In experiments on ScPd2Sn (Fm-3m), the volume is 17.19 Å³/atom (diffraction).
Q: What does r²SCAN give for Heusler ScPd2Sn (space group Fm-3m)?
A: The mean atomic volume is 18 Å³ per atom.

Q: What does r²SCAN give for a (01-18)-oriented surface of Zr4CN3 (space group R-3m) (remark: on (01−18), next to C and Zr)?
A: The ΔE‡_diss(H2*, r²SCAN) is 0.47 eV, the r²SCAN barrier height Eb for dissociative chemisorption of gaseous H2 is 0.343 eV, the EFS(H2 dissociation, adjacent fragments, r²SCAN) is -0.03 eV and the DFT-r2SCAN transition-state energy for bond cleavage in H2 is 0.34 eV.

Task: estimate the r²SCAN result for Ca7CoZr12O32 (space group Cm) (remark: the magnetic order is undecided).
Answer: total magnetic moment per atom 0.1 Bohr magnetons per atom

Task: estimate the r²SCAN result for V5Mn4Os (space group P4/mmm).
Answer: total magnetic moment per atom 0.1 Bohr magnetons per atom